formula  symmetry  system  theory  calculated electronic band gap [eV]  observed
Li2FeCoO4  P2/m  -  PBEsol  0.00  -
La2LuAlO6  C2/m  [001] axis strained uniaxially by -1.6%  HSE06@PBE  5.99  -
4H-CdTe  P63mc  -  HSEsol  1.48  CdTe (F-43m): band gap = 1.5 eV (bulk)
InAlO3  R-3c  -  PBE+D3(BJ)  2.03  -
RhCo2Ag  P3m1  -  AM05  0.00  -
SnSi4C5  I-4m2  -3% biaxial strain in the (100) plane  PBEsol  0.64  -
W3Mo2  Fmmm  +2% biaxial strain in the (001) plane, other dimensions held  PBE  0.00  -
Na2TaNbO6  Fm-3m  -  HSE06@PBE  3.80  -
Zr3Se2S4  P-1  +1% (001) biaxial strain  optB88-vdW  0.68  -
MgMn2Se4  Fd-3m  magnetic ordering: ferromagnetic  PBE  0.00  -
Ta2Ti2CN  Pm  -  rev-vdW-DF2  0.00  -
WNb2ReS8  Pmm2  -2% (001) biaxial strain  rev-vdW-DF2  0.00  -
GeHfO4  Cmmm  -  mBJ  3.29  -
Au2InSnSb2  R3m  [0001] axis strained uniaxially by +1.5%  RPBE  0.00  -
Co3Cu3Al2  Fmmm  -  PBEsol  0.00  -
LaSbO3  P2_1/m  fixed LaAsO3 cell  HSE06  1.89  -
BiGaPAs  Pmm2  -  HSE06  0.00  -
PdAuAl4  R-3m  at 5 GPa  PBEsol  0.00  -
cubic SrCl2  -  -1% (001) biaxial strain  HSE06+D3(BJ)-ATM  6.76  unstrained SrCl2 (Fm-3m): band gap = 7.5 eV (Cl K and L2)
Cs2AuF4  I4/mmm  -  optB88-vdW  0.00  -
B6N5P  P-6m2  -  HSE06@PBE  0.68  -
CsCdBr3  P63/mmc  +3.6% shear strain between [11-20] and [1-100]  PBEsol  2.75  unstrained CsCdBr3 (P63/mmc): optical gap = 4.1 eV (experimental value quoted from earlier work)
TaNb3V2C6  C2/m  [010] axis strained uniaxially by +1.6%  r²SCAN  0.00  -
BaB2ZrO6  R-3  -1% biaxial strain in the (0001) plane  PBEsol  4.52  -